Calculated properties

wurtzite CdS (P6_3mc) by DFT-PBEsol => D_calc 4.832 g/cc, average nearest-neighbor distance 2.525 Å, length of lattice vector a 4.131 Å, unit-cell parameter c 6.720 Å, average of the 4 shortest interatomic distances from the S site 2.526 Å [expt.: density = 4.9 g/cm³, a = 4.137 Å (hexagonal)]
Ag2ZnO4 (I4_1/a) by DFT-PBEsol => D_calc 7.165 g/cc, average nearest-neighbor distance 2.004 Å, length of lattice vector a 5.572 Å, unit-cell parameter c 10.31 Å, average of the 4 shortest interatomic distances from the Ag site 2.000 Å
ScTaGeO (P-6m2) by DFT-PBEsol => D_calc 9.176 g/cc, average nearest-neighbor distance 2.403 Å, length of lattice vector a 3.118 Å, unit-cell parameter c 13.52 Å, average of the 6 shortest interatomic distances from the Ge site 2.747 Å
ZrSnS3Se (P3m1) by PBE+D3(BJ) => D_calc 4.653 g/cc, average nearest-neighbor distance 2.588 Å, length of lattice vector a 3.675 Å, unit-cell parameter c 11.75 Å, average of the 6 shortest interatomic distances from the Zr site 2.616 Å
Ag3Fe (Fm-3m) by DFT-PBE => D_calc 9.442 g/cc, average nearest-neighbor distance 2.788 Å, length of lattice vector a 6.439 Å, average of the 8 shortest interatomic distances from the Ag site 2.788 Å
TaMoS3Te (P3m1) by r2SCAN+rVV10 => D_calc 6.768 g/cc, average nearest-neighbor distance 2.494 Å, length of lattice vector a 3.342 Å, unit-cell parameter c 12.70 Å, average of the 6 shortest interatomic distances from the Mo site 2.565 Å
MnAs2O4 (P4_2/mbc) by DFT-PBEsol (remark: not the ground state) => D_calc 4.238 g/cc, average nearest-neighbor distance 1.843 Å, length of lattice vector a 8.548 Å, unit-cell parameter c 5.766 Å, average of the 6 shortest interatomic distances from the Mn site 2.134 Å
Ni2NBr (P-4m2) by DFT-PBEsol => D_calc 6.034 g/cc, average nearest-neighbor distance 1.992 Å, length of lattice vector a 3.226 Å, unit-cell parameter c 5.587 Å, average of the 4 shortest interatomic distances from the Br site 2.563 Å
SnGeSi2P4 (I-4) by DFT-PBE => D_calc 3.663 g/cc, average nearest-neighbor distance 2.378 Å, length of lattice vector a 6.352 Å, unit-cell parameter c 8.345 Å, average of the 4 shortest interatomic distances from the Sn site 2.794 Å
CuH2 (P4_2/mnm) by DFT-PBE => D_calc 4.163 g/cc, average nearest-neighbor distance 1.645 Å, length of lattice vector a 4.666 Å, unit-cell parameter c 2.402 Å, average of the 2 shortest interatomic distances from the H site 1.645 Å
La3YSc4O12 (Im-3m) by DFT-PBEsol => D_calc 5.648 g/cc, average nearest-neighbor distance 2.170 Å, length of lattice vector a 8.020 Å, average of the 6 shortest interatomic distances from the Sc site 2.005 Å
ReWSe2Te2 (P-6m2) by rev-vdW-DF2 => D_calc 9.338 g/cc, average nearest-neighbor distance 2.631 Å, length of lattice vector a 3.482 Å, unit-cell parameter c 13.26 Å, average of the 6 shortest interatomic distances from the Re site 2.534 Å
CoPd3Ni2Si3 (P3m1) by DFT-r2SCAN => D_calc 7.618 g/cc, average nearest-neighbor distance 2.309 Å, length of lattice vector a 3.803 Å, unit-cell parameter c 10.09 Å, avg. 1NN shell distance (Pd site) 2.652 Å
CSi4 (Imma) by DFT-PBE => D_calc 2.593 g/cc, average nearest-neighbor distance 2.129 Å, length of lattice vector a 3.539 Å, unit-cell parameter b 3.542 Å, unit-cell parameter c 25.42 Å, average of the 4 shortest interatomic distances from the C site 2.027 Å
NbAg (Pmma) by DFT-r2SCAN => D_calc 9.604 g/cc, average nearest-neighbor distance 2.762 Å, length of lattice vector a 4.742 Å, unit-cell parameter b 2.762 Å, unit-cell parameter c 5.301 Å, average of the 12 shortest interatomic distances from the Nb site 2.915 Å
W4S3Se5 (Cm), Cm order with 55% unlike pairs by r2SCAN+D3(BJ) => D_calc 8.654 g/cc, average nearest-neighbor distance 2.455 Å, length of lattice vector a 26.32 Å, unit-cell parameter b 3.250 Å, unit-cell parameter c 5.620 Å, lattice angle β of the conventional cell 101.7 deg
RuNiAl2 (I4/mmm) by DFT-PBEsol => D_calc 7.083 g/cc, average nearest-neighbor distance 2.521 Å
LiMg2Hg (Fm-3m) by DFT-r2SCAN => D_calc 5.621 g/cc, average nearest-neighbor distance 2.907 Å, length of lattice vector a 6.714 Å, average of the 8 shortest interatomic distances from the Hg site 2.907 Å
cubic BaF2 by DFT-PBE => D_calc 4.696 g/cc, average nearest-neighbor distance 2.720 Å, average of the 8 shortest interatomic distances from the Ba site 2.720 Å [expt.: density = 4.89 g/cm³ (fluorite, single crystal)]
La2Co2O3Se2 (I4/mmm), spins alternating (101) planes by DFT-PBEsol => D_calc 7.181 g/cc, average nearest-neighbor distance 2.270 Å
SiO2 (P6_222) by DFT-PBEsol => D_calc 2.420 g/cc, average nearest-neighbor distance 1.613 Å, length of lattice vector a 5.072 Å, unit-cell parameter c 5.552 Å, min. NN distance for Si 1.613 Å [expt.: density = 2.533 g/cm³ (β-quartz), a = 4.999, c = 5.459 Å (β-quartz)]
Ba2InNbO6 (Fm-3m) by DFT-PBEsol => D_calc 6.796 g/cc, average nearest-neighbor distance 2.187 Å, length of lattice vector a 8.268 Å, average of the 6 shortest interatomic distances from the In site 2.153 Å [expt.: a = 8.282 Å (diffraction)]
Sn2ZrTiO6 (Pmm2) by DFT-PBE => D_calc 5.630 g/cc, average nearest-neighbor distance 1.998 Å, length of lattice vector a 3.995 Å, unit-cell parameter b 5.785 Å, unit-cell parameter c 6.030 Å, avg. 1NN shell distance (Sn site) 2.409 Å
L12 Pt3Ni, +1% biaxial strain in the (001) plane by DFT-PBE => D_calc 18.19 g/cc, average nearest-neighbor distance 2.740 Å, minimum first-shell coordination distance d_min of Ni 2.740 Å, distance from nickel to the furthest atom in its first coordination sphere 2.770 Å, strain perpendicular to the (001) plane -1.207 %
HfTiSe4 (P2_1/c), at 6 GPa by DFT-r2SCAN => D_calc 6.914 g/cc, average nearest-neighbor distance 2.503 Å, min. NN distance for Ti 2.482 Å
KGdCr2O6 (P4/mmm) by DFT-PBE => D_calc 5.911 g/cc, average nearest-neighbor distance 2.045 Å, length of lattice vector a 3.866 Å, unit-cell parameter c 7.450 Å, average of the 6 shortest interatomic distances from the Cr site 1.919 Å
ZrCu2Ag (Fm-3m) by DFT-PBE => D_calc 8.527 g/cc, average nearest-neighbor distance 2.743 Å, length of lattice vector a 6.334 Å, average of the 8 shortest interatomic distances from the Ag site 2.743 Å
AlAs, +0.5% biaxial strain in the (001) plane by DFT-PBE => D_calc 3.575 g/cc, average nearest-neighbor distance 2.487 Å, minimum first-shell coordination distance d_min of As 2.487 Å, distance from arsenic to the furthest atom in its first coordination sphere 2.487 Å, strain perpendicular to the (001) plane -0.475 % [expt.: unstrained AlAs (F-43m): density = 3.79 g/cm³ (298 K)]
Zr2GeSiO8 (Cmm2) by DFT-PBEsol => D_calc 5.373 g/cc, average nearest-neighbor distance 1.874 Å, length of lattice vector a 6.435 Å, unit-cell parameter b 6.484 Å, unit-cell parameter c 6.091 Å, average of the 6 shortest interatomic distances from the Zr site 2.081 Å
Na2MgF4 (I4/mmm) by DFT-PBEsol => D_calc 2.764 g/cc, average nearest-neighbor distance 2.015 Å, length of lattice vector a 3.861 Å, unit-cell parameter c 11.79 Å, average of the 9 shortest interatomic distances from the Na site 2.616 Å
Ta2WSi6 (C222) by DFT-PBEsol => D_calc 9.423 g/cc, average nearest-neighbor distance 2.547 Å, length of lattice vector a 4.699 Å, unit-cell parameter b 8.214 Å, unit-cell parameter c 6.521 Å, average of the 10 shortest interatomic distances from the W site 2.662 Å
NiO (Cmcm) by DFT-PBEsol => D_calc 7.019 g/cc, average nearest-neighbor distance 2.063 Å, length of lattice vector a 2.836 Å, unit-cell parameter b 4.988 Å, unit-cell parameter c 4.998 Å, average of the 4 shortest interatomic distances from the Ni site 2.068 Å [expt.: NiO (Fm-3m): density = 6.72 g/cm³ (298 K)]